DFT results

GGA-PBEsol run on Cr13CoIr2 (P4/mmm) (remark: doubtful) finished: volume per atom = 11.7 A^3/atom
HSE06 run on Pt5InGe (P4/mmm) finished: volume per atom = 16.3 A^3/atom
HSE06 run on AgAu₂Pb (Cmc2₁), under biaxial strain of -0.75% in the (100) plane finished: volume per atom = 21.1 A^3/atom
r²SCAN+D3(BJ) run on C₄H₆N₄O₃S₂ (P1̄) finished: volume per atom = 10.5 A^3/atom [lab value: volume 10.81 Å³/atom (100 K, diffraction)]
PET-OMat-S (machine-learned potential) run on PtNi3S6 (R32) finished: volume per atom = 15.7 A^3/atom
PET-MAD-S 1.6 (machine-learned potential) run on Ag2ZnSiS4 (I-4) finished: volume per atom = 20.8 A^3/atom
HSE06 run on Cd₂In₃MgSc₆ (C2/m) finished: volume per atom = 22.3 A^3/atom
GGA-PBEsol run on CaAuBi (P63/mmc), at 4 GPa finished: volume per atom = 24.3 A^3/atom [lab value: CaAuBi (F-43m) at ambient pressure: volume 26.80 Å³/atom (diffraction)]
GGA-PBEsol run on Cd₂K₂SrTe₄ (C2/m), under biaxial strain of -1.6% in the (010) plane finished: volume per atom = 34.4 A^3/atom
GGA-PBEsol run on FeIrNiV (Pmmm), under biaxial strain of -0.5% in the (001) plane (remark: doubtful) finished: volume per atom = 11.9 A^3/atom
GGA-PBEsol run on C₃MoTaTi₂ (P1̄) finished: volume per atom = 11.5 A^3/atom
vdW-DF3-opt1 run on CdTe (R3m) finished: volume per atom = 34.8 A^3/atom [lab value: CdTe (F-43m): volume 34.01 Å³/atom (diffraction)]